DFT results

formula  space group  system  measured  functional  result
orthorhombic calcium molybdenum oxide CaMo₂O₄  Pnma, orthorhombic  -  -  r2SCAN+U  magnetic moment per atom 0.00 μB per atom
CuCd2GaTe4  I-4  -  -  r2SCAN+rVV10  theoretical density 5.91 g/cm3; energy relative to competing phases 12 meV/atom; E_coh per atom 2.89 eV atom⁻¹
orthorhombic BaTeF  Cmce, orthorhombic  -  -  r2SCAN  theoretical minimum vertical gap between the valence and conduction bands 1.52 eV
trigonal LiBAs  P-3m1, trigonal  -  -  HSE06  theoretical band gap Eg 0.78 eV
rhombohedral copper sulfide CuS  R-3m, rhombohedral  -  -  r2SCAN  majority-minus-minority spin polarisation of the current 0.00 %; minimum directional plasma frequency 2.52 eV; largest principal value of the plasma frequency tensor 4.66 eV; electron mean free path–resistivity product λρ_0 13.1 10⁻¹⁶ Ω m²; ρλ along the best axis 10.1 10⁻¹⁶ Ω m²; ρ0λ along the worst transport axis 32.3 10⁻¹⁶ Ω m²
Bi4In8Ga4O21  Cm  wavelength: 633, thickness: 10  -  PBEsol  minimum plasma energy over polarizations 0.17 eV; median-to-maximum ratio of the plasma frequencies along the three principal axes 1; photon-energy span of the optically clear window above the lowest-lying plasmon mode 0.19 eV; spectral reflectance at 633 nm 11 %; plasmonic quality factor −ε1/ε2 at 633 nm 0.00; L* 51
tetragonal titanium niobium oxide TiNb₄O₅  P4/mmm, tetragonal  -  -  PBEsol  B0 258 GPa
hexagonal lanthanum copper oxide LaCuO₂  P6₃/mmc, hexagonal  -  -  fully quasi-harmonic phonons in HSE06 (with r2SCAN's k-mesh correction)  mean linear thermal expansivity at T = 300 K from fully quasi-harmonic HSE06 phonons 5.1 ppm/K
Ba3WO6  P-1  -  -  r2SCAN+U  B0 98 GPa
Te2SO7  Pmn21  -  volume = 14.33 Å³/atom (diffraction)  r2SCAN  atomic volume 14.8 Å^3/atom
ZnAl  I41md  -  -  r2SCAN  formation energy 0.08 eV atom⁻¹
orthorhombic tantalum tungsten boride Ta₂WB₄  Imm2, orthorhombic  -  -  PBEsol  magnetic moment per atom 0.00 μB per atom
rhombohedral cobalt iridium oxide Co₃IrO₆  R3, rhombohedral  -  -  r2SCAN  formation energy -1.11 eV atom⁻¹
rhombohedral zinc tantalum tungsten nitride ZnTaWN₃  R3m, rhombohedral  -  -  r2SCAN+rVV10  atomic volume 10.6 Å^3/atom
cubic cesium platinum selenide Cs₂PtSe₁₂  P2₁3, cubic  -  -  HSE06  theoretical minimum vertical gap between the valence and conduction bands 1.91 eV
orthorhombic barium niobium vanadium oxide Ba₂Nb₅V₃O₁₂  Cmmm, orthorhombic  -  -  r2SCAN  formation energy -2.65 eV atom⁻¹